Computed values

GaAl2As3 [P3m1, trigonal] | GGA-PBEsol | ΔEf -0.39 eV per atom
Ge2N2O [Cmc21] | revPBE (remark: doubtful: it includes the strain energy of another functional's geometry) | ΔEf -0.42 eV per atom
HfTiMo2Si4 [Pmm2, orthorhombic] | PET-OMAD-S (machine-learned potential) | ΔEf -0.41 eV per atom
CsLaZnTe3 [Cmcm, orthorhombic] | GGA-PBE | ΔEf -1.17 eV per atom
Si7C4Ge3 [Imm2] | GGA-PBEsol | ΔEf 0.13 eV per atom
Ba4Sr [I4/m] | GGA-PBE | ΔEf -0.01 eV per atom
NbW2S6 [Cm], sheet, 1 layer | r2SCAN+D3(BJ) | ΔEf -1.00 eV per atom
Cd3CoS4 [Amm2, orthorhombic] | optB88-vdW (remark: doubtful: it includes the strain energy of another functional's geometry) | ΔEf -0.66 eV per atom
Pb2SnSe3 [I4/mmm, tetragonal] | optB86b-vdW (remark: doubtful: it includes the strain energy of another functional's geometry) | ΔEf -0.54 eV per atom
In5As3Sb2 [R3m] | GGA-PBEsol | ΔEf -0.12 eV per atom
Hf2Sn2Te3SSe4, atomically thin sheet | PET-OMat-S (machine-learned potential) | ΔEf -0.70 eV per atom
Al6P3Sb2As [Pm, monoclinic] | r²SCAN | ΔEf -0.51 eV per atom
HfTiN [Cmmm] | GGA-PBEsol | ΔEf -1.43 eV per atom
W3Ge2Si4 [C2/m, monoclinic] | GGA-PBE | ΔEf -0.19 eV per atom
Cd2MgZnCl8, sheet | PET-OMat-S (machine-learned potential) | ΔEf -1.46 eV per atom
TiNbCN [P3m1, trigonal] | PET-OMat-S (machine-learned potential) | ΔEf -0.75 eV per atom
LaPd2Pt3 [Cmmm, orthorhombic] | GGA-PBEsol | ΔEf -0.65 eV per atom
Cd4SnSiO8 [F-43m] | SevenNet-0 (machine-learned potential) | ΔEf -1.49 eV per atom
BiSb3SeTe5 [Cm, monoclinic], atomically thin sheet, layer number N = 1 | LDA (remark: doubtful: it includes the strain energy of another functional's geometry) | ΔEf -0.09 eV per atom
ordered Sb2Se1.5Te1.5 [C2/m, monoclinic] | GGA-PBE (remark: doubtful: it includes the strain energy of another functional's geometry) | ΔEf -0.16 eV per atom
La3YAl4O12 [Im-3m, cubic] | MACE-MPA-0+D3(BJ) (machine-learned potential) | ΔEf -3.55 eV per atom
α-SnO [P4/nmm], sheet, 1 layer | MACE-MPA-0 (machine-learned potential) (remark: doubtful: it includes the strain energy of another functional's geometry) | ΔEf -1.35 eV per atom
KNaLa2Ti4O12 [Imm2] | SCAN (remark: doubtful: it includes the strain energy of another functional's geometry) | ΔEf -3.43 eV per atom
Cd6Zn4S6Te3Se [P1] | GGA-PBE (remark: doubtful: it includes the strain energy of another functional's geometry) | ΔEf -0.54 eV per atom
Janus PtSSe [P3m1, trigonal], atomically thin sheet, layer number N = 1 | PET-MAD-S 1.6 (machine-learned potential) (remark: doubtful: it includes the strain energy of another functional's geometry) | ΔEf -0.43 eV per atom
Sc2AlInN4 [Cm] | PET-OMat-S (machine-learned potential) | ΔEf -1.13 eV per atom
lead oxymolybdate (Pb2MoO5) [C2/m, monoclinic] | r²SCAN | ΔEf -1.87 eV per atom; vs lab value: formation enthalpy -1274 kJ/mol (298.15 K, solution calorimetry)
Ga2S2Se [Cc] | rev-vdW-DF2 (remark: doubtful: it includes the strain energy of another functional's geometry) | ΔEf -0.70 eV per atom
Na3Ba2SrP3 [Amm2] | MACE-MPA-0 (machine-learned potential) | ΔEf -0.79 eV per atom
Sb2SeTe2 [R3m, rhombohedral] | PBE+D3(BJ) | ΔEf -0.16 eV per atom
BiTaSe4 [P2/m, monoclinic], atomically thin sheet, layer number N = 1 | PBE+D3(BJ) | ΔEf -0.38 eV per atom
MgSn3O4 [Amm2], sheet, 1 layer | LAK (remark: doubtful: it includes the strain energy of another functional's geometry) | ΔEf -1.70 eV per atom